SrLa2RuO6 (R-3), F(O) center, 1 in 24 | GW (G0W0 from r²SCAN) (remark: doubtful) | computed widest band gap in the vicinity of the Fermi level 1.187 eV
rock-salt lead monosulfide, Ni(Pb) center, 1 in 16 | hybrid DFT (HSE06) | computed widest band gap in the vicinity of the Fermi level 0.966 eV | computed gap between the highest occupied and lowest unoccupied levels 0.966 eV | total spin moment per cell 2 μ_B | maximum spin magnetic moment on a single atom 1.570 μ_B; vs measured: undoped PbS (NaCl type, Fm-3m): band gap 0.42 eV (300 K, direct)
β-Al2TiO5 (Cmcm) | RS-DDH | computed widest band gap in the vicinity of the Fermi level 5.681 eV | computed gap between the highest occupied and lowest unoccupied levels 5.681 eV
CaIrO3-type sodium nickel trifluoride | hybrid DFT (HSE06) (remark: not the ground state) | computed widest band gap in the vicinity of the Fermi level 6.071 eV | computed gap between the highest occupied and lowest unoccupied levels 6.071 eV | maximum spin magnetic moment on a single atom 1.787 μ_B; vs measured: NaNiF3 (orthorhombic, Pnma): ordered moment 2 μB (for Ni, 4.2 K)
Ca3VN3 (Cmcm) | HISS | computed widest band gap in the vicinity of the Fermi level 2.373 eV | computed gap between the highest occupied and lowest unoccupied levels 2.373 eV
Cs3Au2I (P4/mmm) | hybrid DFT (HSE06) | computed widest band gap in the vicinity of the Fermi level 1.984 eV | computed gap between the highest occupied and lowest unoccupied levels 1.984 eV
CaScCuS2Te (Cmcm), neutral Cu interstitial, 36-atom cell | hybrid DFT (HSE06) | computed widest band gap in the vicinity of the Fermi level 0.771 eV | computed gap between the highest occupied and lowest unoccupied levels 0.000 eV
Sb2SeTe2 (P2_1/m), V(Se)^× center, 40-atom cell | HSE06+D3(BJ) | computed widest band gap in the vicinity of the Fermi level 0.496 eV | computed gap between the highest occupied and lowest unoccupied levels 0.496 eV; vs measured: undoped Sb2SeTe2 (alloy, R-3m): band gap 0.42 eV (98 K, FTIR)
Cu2GaAlO4 (Pmma) | hybrid DFT (HSE06) | computed widest band gap in the vicinity of the Fermi level 2.995 eV | computed gap between the highest occupied and lowest unoccupied levels 2.995 eV; vs measured: CuAl0.5Ga0.5O2 (alloy, R-3m): band gap 2.84 eV (optical absorption)
cubic boron monoarsenide, Bi(As) center, 1 in 27 | GW (G0W0 from HSE06) | computed widest band gap in the vicinity of the Fermi level 1.835 eV | computed gap between the highest occupied and lowest unoccupied levels 1.835 eV; vs measured: undoped BAs (zincblende, F-43m): band gap 1.82 eV
Lu2ScAlO6 (C2/m), Ti substituting for Sc, 1 in 4 | hybrid DFT (HSE06) | computed widest band gap in the vicinity of the Fermi level 2.905 eV | computed gap between the highest occupied and lowest unoccupied levels 2.683 eV | total spin moment per cell 1 μ_B | maximum spin magnetic moment on a single atom 0.741 μ_B
SnPtS4 (P-3m1), Se substituting for S (site 1 of 4), 1 in 24 | r²SCAN+D3(BJ) | computed widest band gap in the vicinity of the Fermi level 0.693 eV | computed gap between the highest occupied and lowest unoccupied levels 0.693 eV
X1-lanthanum monosilicate, Ca(La) center (8-fold site), 1 in 8 | r²SCAN+rVV10 | computed widest band gap in the vicinity of the Fermi level 4.575 eV | computed gap between the highest occupied and lowest unoccupied levels 0.476 eV; vs measured: La2SiO5 (P21/c): optical gap 4.94 eV (undoped, indirect Tauc plot, diffuse reflectance)
K3Na3Bi2 (P3m1), Cs substituting for K (next to 4 Bi, 1 K and 6 Na), 1 in 12 | hybrid DFT (HSE06) | computed widest band gap in the vicinity of the Fermi level 0.305 eV | computed gap between the highest occupied and lowest unoccupied levels 0.305 eV
Pb7S3Se4 (C2/m), V(S)^× center (site 2 of 2), 28-atom cell | hybrid DFT (HSE06) | computed widest band gap in the vicinity of the Fermi level 0.527 eV | computed gap between the highest occupied and lowest unoccupied levels 0.527 eV
ZnTiO3 (zinc metatitanate) (P-1) | hybrid DFT (HSE06) | computed widest band gap in the vicinity of the Fermi level 5.100 eV | computed gap between the highest occupied and lowest unoccupied levels 5.100 eV; vs measured: ZnTiO3 (R-3): band gap 3.06 eV
Y3VO7 (C222_1), v(Y)^× center (6-fold site), 44-atom cell | hybrid DFT (HSE06) | computed widest band gap in the vicinity of the Fermi level 2.161 eV | computed gap between the highest occupied and lowest unoccupied levels 2.161 eV | total spin moment per cell 3 μ_B | maximum spin magnetic moment on a single atom 0.784 μ_B
BaBr2F8 (barium tetrafluoridobromate(III)) (I-4), V(Ba)^× center (12-fold site), 44-atom cell | hybrid DFT (HSE06) (remark: doubtful: the run may have ended in a false, metastable or unconverged electronic or spin state) | computed widest band gap in the vicinity of the Fermi level 4.522 eV | computed gap between the highest occupied and lowest unoccupied levels 0.000 eV
Pb4S3Se (P-1) | hybrid DFT (HSE06) | computed widest band gap in the vicinity of the Fermi level 0.864 eV | computed gap between the highest occupied and lowest unoccupied levels 0.864 eV
Zn3GeTe2F6 (C2) | DFT (r2SCAN) | computed widest band gap in the vicinity of the Fermi level 2.427 eV | computed gap between the highest occupied and lowest unoccupied levels 2.427 eV
Sc2HfSiO7 (Cm), Se(O) center (site 3 of 5), 14.3% Se | M11 | computed widest band gap in the vicinity of the Fermi level 9.653 eV | computed gap between the highest occupied and lowest unoccupied levels 9.653 eV
In2Al2PSb3 (P-4m2), Al(P)^× center, 32-atom cell | hybrid DFT (HSE06) | computed widest band gap in the vicinity of the Fermi level 0.841 eV | computed gap between the highest occupied and lowest unoccupied levels 0.000 eV
FeAsO4 (iron(III) arsenate) (P-1), V(O)^× center (site 2 of 4), 36-atom cell | hybrid DFT (HSE06) | computed widest band gap in the vicinity of the Fermi level 2.669 eV | computed gap between the highest occupied and lowest unoccupied levels 2.669 eV | total spin moment per cell 0.000 μ_B | maximum spin magnetic moment on a single atom 4.091 μ_B
In6AlP6As (P1) | hybrid DFT (HSE06) | computed widest band gap in the vicinity of the Fermi level 1.502 eV | computed gap between the highest occupied and lowest unoccupied levels 1.502 eV
Zr3GeO8 (I-42m) | GW (G0W0 from PBEsol) | computed widest band gap in the vicinity of the Fermi level 5.734 eV | computed gap between the highest occupied and lowest unoccupied levels 5.734 eV
TlAsSe3 (P21), neutral Se vacancy (site 2 of 3), 40-atom cell | DFT (r2SCAN) | computed widest band gap in the vicinity of the Fermi level 1.052 eV | computed gap between the highest occupied and lowest unoccupied levels 1.052 eV
Hf2Ni2AlSb (Fdd2) | mBJ | computed widest band gap in the vicinity of the Fermi level 0.475 eV | computed gap between the highest occupied and lowest unoccupied levels 0.475 eV
CdZrF6 (Fm-3m), neutral Cd-on-Zr antisite, 32-atom cell | hybrid DFT (HSE06) | computed widest band gap in the vicinity of the Fermi level 5.731 eV | computed gap between the highest occupied and lowest unoccupied levels 0.826 eV | total spin moment per cell 2 μ_B | maximum spin magnetic moment on a single atom 0.360 μ_B
Y3Sc2InN6 (P-3m1), Y(Sc)^× center, 36-atom cell | DD-RSH-CAM | computed widest band gap in the vicinity of the Fermi level 1.483 eV | computed gap between the highest occupied and lowest unoccupied levels 1.483 eV
Ga4AlP3As2 (R3m), Si substituting for Ga (site 1 of 4), 1 in 16 | DFT (PBEsol) | computed widest band gap in the vicinity of the Fermi level 0.880 eV | computed gap between the highest occupied and lowest unoccupied levels 0.000 eV
In2Ga3Al2N7 (Cm), Si(Ga) center (site 3 of 3), 11.1% Si | hybrid DFT (HSE06) | computed widest band gap in the vicinity of the Fermi level 2.186 eV | computed gap between the highest occupied and lowest unoccupied levels 0.000 eV
rhombohedral barium metatitanate, Cr(Ti) center, 25% Cr | hybrid DFT (HSE06) (remark: doubtful) | computed widest band gap in the vicinity of the Fermi level 2.529 eV; vs measured: undoped BaTiO3 (tetragonal, P4mm): band gap 3.3 eV